Simulation summary

Q: What does r²SCAN give for a neutral vacant Cl site (Va_Cl) (site 5 of 7) in triclinic TlBi2Cl7 (space group P-1, #2) (40-atom cell, from the pure elements) (remark: doubtful: it includes the strain energy of another functional's geometry)?
A: The formation energy is 2.89 eV.

Task: estimate the r²SCAN result for a neutral vacant Br site (Va_Br) in monoclinic Cd3AsCl2Br (space group Pm, #6) (28-atom cell, from the pure elements).
Answer: formation energy 3.61 eV

Task: estimate the r²SCAN result for F substituting for N in MoN (space group P63/mmc) (1 in 16).
Answer: density of states within about 0.4 eV of the Fermi level 0.438 states/eV per atom

Q: What does SevenNet-l3i5 (machine-learned potential) give for the (1 1 0) face of tetragonal Ta5W3 (space group P4/mmm, #123) (4.6 Å film)?
A: The surface energy is 2.33 J/m².

Q: What does r²SCAN give for the (010) surface of MgCdSe2 (space group Cm) (8.5 Å film)?
A: The electron affinity is 3.77 eV.

Q: What does GGA-PBEsol give for a (100) thin film of Ca2AgIn (about 10 Å thick ({110} on the underlying cubic axes), with Sr for the outermost Ca) (remark: doubtful)?
A: The density of states within about 0.2 eV of the Fermi level is 0.700 states/eV per atom.

Task: estimate the r²SCAN result for orthorhombic TiTaRu2 (space group Cmmm, #65).
Answer: density of states within about 0.4 eV of the Fermi level 0.955 states/eV per atom

Q: What does MEAM (force field) give for the (1 0 0) face of orthorhombic TiV5 (space group Cmmm, #65) (6.4 Å film)?
A: The surface energy is 2.21 J/m².

Task: estimate the r2SCAN+SOC result for Bi at the W position (Bi_W) in tetragonal Nb3WMo4 (space group P4/mmm, #123) (1 in 4) (remark: doubtful: it includes the strain energy of another functional's geometry).
Answer: substitution energy 3.10 eV

Q: What does GGA-PBEsol give for CuPd5Au6In4 (space group Fmmm) (remark: doubtful)?
A: The density of states within about 0.4 eV of the Fermi level is 0.364 states/eV per atom and the energy of mixing from Pd3Au3In2 and Cu3Au3In2 in the Pmmm structure is 4.654 meV/atom.

Q: What does r²SCAN give for a neutral Sn-on-Au antisite defect (Sn_Au) (12-fold site) in tetragonal Au7GaSn2Sb2 (space group I4/mmm, #139) (24-atom cell)?
A: The density of states within about 0.4 eV of the Fermi level is 0.452 states/eV per atom.

Q: What does HSE give for a neutral Y-on-Cu antisite defect (Y_Cu) in tetragonal YPt2Cu (space group P4/mmm, #123) (32-atom cell) (remark: doubtful)?
A: The density of states within about 0.4 eV of the Fermi level is 0.212 states/eV per atom.

Task: estimate the r²SCAN result for a neutral W-on-Mo antisite defect (W_Mo) (site 2 of 2) in trigonal WTiMo2S8 (space group P3m1, #156) (36-atom cell).
Answer: density of states within about 0.4 eV of the Fermi level 0.143 states/eV per atom

Q: What does rMS-RPBEl give for the (1 0 0) face of monoclinic MgZrTiO5 (space group C2/m, #12) (10.0 Å film)?
A: The surface energy is 1.13 J/m².

Q: What does r²SCAN give for Zr substituting for Ti in K2TiSnO6 (space group P4mm) (1 in 4)?
A: The lattice constant a is 3.765 Å, the lattice constant c is 11.34 Å, the mean distance from the doped site to its nearest neighbour is 1.862 Å and the change in volume per atom is 1.792 %.

Q: What does SevenNet-l3i5 (machine-learned potential) give for monoclinic MgZnGe3O8 (space group Cm, #8)?
A: The bulk modulus is 139 GPa.

Q: What does WC give for tetragonal AuAlTe2 (space group I-42d, #122) (remark: doubtful: it includes the strain energy of another functional's geometry)?
A: The formation energy is -0.23 eV per atom.

Q: What does LDA give for a neutral N-on-C antisite defect (N_C) in rhombohedral Hf2Zr2CN3 (space group R-3m, #166) (32-atom cell)?
A: The density of states within about 0.4 eV of the Fermi level is 0.292 states/eV per atom.

Q: What does vdW-DF-cx give for a neutral vacant In site (Va_In) (next to 1 Hg, 2 Se and 3 Te) in monoclinic In4HgSeTe2 (space group P2/m, #10) (32-atom cell, from the pure elements) (remark: doubtful: it includes the strain energy of another functional's geometry)?
A: The formation energy is 1.00 eV.

Task: estimate the GGA-PBEsol result for the (10-10) surface of ZrNiAuAl (space group P-3m1) (3.7 Å film).
Answer: surface energy 2.24 J/m²

Task: estimate the r²SCAN result for the (1 0 0) face of tetragonal CuZrP2 (space group P4/nmm, #129) (5.3 Å film).
Answer: work function 4.63 eV

Q: What does r2SCAN+D3(BJ)-ATM give for hexagonal vanadium(IV) selenide (space group P6_3/mmc, #194)?
A: The density of states within about 0.4 eV of the Fermi level is 0.491 states/eV per atom, the spin polarisation near the Fermi level is 44.16 % and the largest spin moment on one atom is 1.226 μB.

Task: estimate the HSE result for tetragonal Ru4FeAl5 (space group P4/mmm, #123).
Answer: density of states within about 0.2 eV of the Fermi level 0.394 states/eV per atom, spin polarisation near the Fermi level -17.02 % and largest spin moment on one atom 2.540 μB

Task: estimate the r²SCAN result for the (10-11) surface of Ta6NbCo6 (space group R-3m) (4.2 Å film) (remark: doubtful).
Answer: work function 4.22 eV

Task: estimate the MS1 result for hexagonal Hf2AuN (space group P6_3/mmc, #194).
Answer: density of states within about 0.4 eV of the Fermi level 0.453 states/eV per atom

Task: estimate the HSE result for the (1 0 0) face of tetragonal RbNaS (space group P4/nmm, #129) (9.3 Å film).
Answer: ionization energy 4.02 eV

Task: estimate the r²SCAN result for trigonal copper gallium ditelluride (space group P3m1, #156).
Answer: elastic constant C33 110.5 GPa, elastic constant C44 19.18 GPa, Poisson's ratio (Hill average) 0.315, longitudinal speed of sound in a polycrystal 3.696 km/s, transverse speed of sound in a polycrystal 1.921 km/s and elastic Debye temperature 211.9 K
Experiment gives CuGaTe2 (I-42d) a longitudinal speed of sound of 3.98 km/s (roughly, by ultrasonic pulses) and a transverse speed of sound of 2.115 km/s (polycrystal, ultrasonic pulse-echo). Experiment gives CuGaTe2 (chalcopyrite, I-42d) a Debye temperature of 183 K.

Task: estimate the GGA-PBEsol result for the (0 0 1) face of monoclinic Au5Ag2In3 (space group C2/c, #15) (7.7 Å film).
Answer: surface energy 0.89 J/m²

Task: estimate the r2SCAN+SOC result for tetragonal MgSn3 (space group I4/mmm, #139).
Answer: density of states within about 0.4 eV of the Fermi level 0.476 states/eV per atom

Task: estimate the optPBE-vdW result for a neutral Ga interstitial in YPd5Ga (space group P4/mmm) (28-atom cell).
Answer: density of states within about 0.4 eV of the Fermi level 0.238 states/eV per atom

Task: estimate the WC result for monoclinic CuInSTe (space group Cc, #9) (remark: doubtful: it includes the strain energy of another functional's geometry).
Answer: formation energy -0.30 eV per atom

Task: estimate the r²SCAN result for Si at the As position (Si_As) in chalcopyrite cadmium germanium diarsenide (1 in 16).
Answer: lattice constant a 5.968 Å, lattice constant c 11.31 Å, mean distance from the doped site to its 4 nearest neighbours 2.483 Å and change in volume per atom -0.267 %